CsTbCdTe3 (Cmcm): calculated and measured properties

Density. Calculations give 5.89 g/cm³ with r2SCAN+rVV10, 6.24 g/cm³ with HSE06+D3, 5.54 g/cm³ with PBE and 5.66 g/cm³ with r²SCAN. In the lab it is 5.883 g/cm³ (orthorhombic, X-ray density).

Volume. Calculations give 39.35 Å³/atom with PBE, 34.91 Å³/atom with HSE06+D3, 36.97 Å³/atom with r2SCAN+rVV10 and 38.46 Å³/atom with r²SCAN. In the lab it is 37.03 Å³/atom (293 K, diffraction).